Simulation summary

Calculations on the (110) face of L10 FePt (P4/mmm, no. 123) (9.5 Å film) with GGA-PBE (remark: doubtful: it includes the strain energy of another functional's geometry) yield a surface energy of 2.1 J/m². Calculations on the Cu_Zn defect (site 2 of 2) in MgO2Zn (R3m, no. 160) (1 in 8) with PBEsol+U+D3(BJ) yield a net spin moment of the cell of 1 μB and a largest spin moment on one atom of 0.554 μB. Calculations on BaCaO6TiZr (F-43m, no. 216) with LDA+U yield a mean electron mass of 0.57 electron masses. Calculations on face-centered cubic metallic silver with GGA-PBE yield a volume of 18 Å³ per atom. Experimentally, it has a volume of 17.05 Å³/atom (293 K, diffraction). Calculations on the (10-10) surface of delafossite PdCoO2 (R-3m) (5.0 Å film) with r²SCAN yield a surface energy of 2.1 J/m². Calculations on a sheet of Be2PI (R3m) (1 layer) with PBE+D3(BJ) (remark: doubtful) yield an ionization potential of 5.2 eV. With PET-MAD-S 1.6 (machine-learned potential), we obtain for diamond cubic elemental tin a volume of 36 Å³ per atom. When it is measured, the volume is 34.19 Å³/atom (diffraction). With GGA-PBEsol, we obtain for PdTeSe (P213) a density of 8.087 g/cm³, a mean distance to the nearest neighbour of 2.624 Å, a lattice constant a of 6.358 Å, a mean distance from Se to its 4 nearest neighbours of 2.630 Å and a mean distance from Te to its 4 nearest neighbours of 2.696 Å.